Calculated properties

Q: What does PBEsol give for CeNi2Al3 [P6/mmm]?
A: The atomic volume is 16 Å³ per atom.

Q: What does PBE0 give for AuSc [No. 221]?
A: The atomic volume is 20 Å³ per atom.
Experiment gives it a volume of 19.14 Å³/atom (diffraction).

Task: estimate the BLYP result for Sm2O3 [C2/m].
Answer: atomic volume 16 Å³ per atom
When it is measured, the volume is 14.97 Å³/atom (diffraction).

Q: What does r²SCANh give for C-type Lu₂O₃?
A: The atomic volume is 14 Å³ per atom.
Experimentally, it has a volume of 14.04 Å³/atom (diffraction).

Q: What does revTPSS give for IrNb₃ [No. 223]?
A: The atomic volume is 17 Å³ per atom.
Experimentally, IrNb3 (Pm-3n) has a volume of 16.89 Å³/atom (diffraction).

Q: What does r²SCAN0 give for yellow InCl?
A: The atomic volume is 30 Å³ per atom.
Experimentally, InCl (P213) has a volume of 29.56 Å³/atom (diffraction).

Task: estimate the HSEsol result for L21-AlTiNi₂.
Answer: atomic volume 12 Å³ per atom

Q: What does LAK give for L12 YPd3 [Pm-3m]?
A: The atomic volume is 18 Å³ per atom.
Experimentally, YPd3 (Pm-3m) has a volume of 16.83 Å³/atom (diffraction).